DFT results

SrMgO2 (strontium magnesium oxide) (space group P4/mmm) by AM05 -> Debye characteristic temperature from elastic data 563.5 K
indium monotelluride (space group C2/m) by PET-OMat-S+D3(BJ) (machine-learned potential) -> enthalpy of formation -0.30 eV/atom [observed: InTe (I4/mcm): formation enthalpy = -71.2 kJ/mol (298.15 K, direct synthesis in a calorimetric bomb)]
InGaAl2O6 (space group R3) by GGA-PBEsol -> hole effective mass (harmonic mean over directions) 1.818 m0
Ta2NbN3 (tantalum niobium nitride) (space group P-6m2) by GGA-PBE -> N(E) within ~0.2 eV of E_F 0.053 states/eV per atom
Pb2TiMnO6 (lead titanium manganese oxide) (space group P4/mmm) by GGA-PBE (remark: doubtful) -> spin polarization near E_F 92.24 %
Ta2Nb4CN2 (space group C2), uniaxial strain ε = -1% along [001] by PET-OMat-S (machine-learned potential) -> energy difference ΔE with respect to the unstrained lattice 1.131 meV per atom, σ (uniaxial, tension positive) -2.635 GPa
InTaCl8 (indium tantalum chloride) (space group P2) by PW91 -> computed E_gap 2.59 eV
Sn2Si6C7Ge (space group P3m1), (0001) plane strained biaxially by -3%, remaining dimensions unchanged by GGA-PBEsol -> mean NN distance 1.914 Å, minimum first-shell distance around Si 1.828 Å, longest Si bond length in the first coordination shell 1.922 Å
gamma'-MoC (space group P63/mmc) by GGA-PBE (remark: doubtful: it includes the strain energy of another functional's geometry) -> enthalpy of formation -0.07 eV/atom [observed: MoC (simple hexagonal, P-6m2): formation enthalpy = -8.4 kJ/mol (298 K)]
Cu2PbNP (space group P4/mmm) by GGA-PBE -> lowest zone-centre optic mode frequency (negative when imaginary) -162.0 1/cm
Pb2SSe, atomically thin sheet, in-plane ε_xx = ε_yy = -1.5% by GGA-PBEsol (remark: doubtful) -> CBM depth below vacuum 3.04 eV
LaScAl2O6 (lanthanum scandium aluminum oxide) (space group Fm-3m) by r²SCAN -> hole effective mass (harmonic mean over directions) 0.735 m0
CaZnCl4 (calcium zinc chloride), atomically thin sheet, in-plane ε_xx = ε_yy = +0.75% by GGA-PBE -> energy difference ΔE with respect to the unstrained lattice 0.306 meV per atom, average in-plane stress σ_2D (+ tensile, − compressive) 0.287 N/m
HgZn3S2Se2 (space group Pmm2) by PET-MAD-S 1.6+D3(BJ) (machine-learned potential) -> lowest zone-centre optic mode frequency (negative when imaginary) 20.06 1/cm
Ta3Ir2Co6Al intermetallic (space group Cm) by GGA-PBEsol -> N(E) within ~0.4 eV of E_F 1.121 states/eV per atom
NbZrMo2Si8 (niobium zirconium molybdenum silicide) (space group Amm2) by r²SCAN -> N(E) within ~0.4 eV of E_F 0.380 states/eV per atom
Sc2TiSiO7 (space group Cm), -3.6% biaxial strain parallel to (001) by PET-MAD-S 1.6 (machine-learned potential) -> cell volume per atom 11.8 Å³/atom
MgCdGe2P4 (space group I-4) by GGA-PBEsol (remark: doubtful) -> m_e* 0.18 m0
Ga4Al2P5As (space group Pmm2), external pressure of 3 GPa by GGA-PBEsol -> cell volume per atom 19.9 Å³/atom
alpha-MoSi2 (space group I4/mmm) by r²SCAN -> calculated density 6.293 g/cm³, mean NN distance 2.585 Å, lattice parameter a 3.204 Å, cell parameter along the c axis 7.820 Å, shortest distance between molybdenum and a neighbouring atom 2.606 Å [observed: density = 6.1 g/cm³, a = 3.2, c = 7.8 Å (tetragonal)]
PtNiCu2 intermetallic (space group C2/m), +3% biaxial strain parallel to (010) by EAM (force field) -> cell volume per atom 12.1 Å³/atom
SnNi2P2 (tin nickel phosphide) (space group Cmcm) by GGA-PBE -> cell volume per atom 16.8 Å³/atom
GaAl2N3 (space group Cm) by GGA-PBE -> hole effective mass (harmonic mean over directions) 0.589 m0
TiNbCN (space group R3m) by r²SCAN (remark: doubtful: it includes the strain energy of another functional's geometry) -> enthalpy of formation -1.27 eV/atom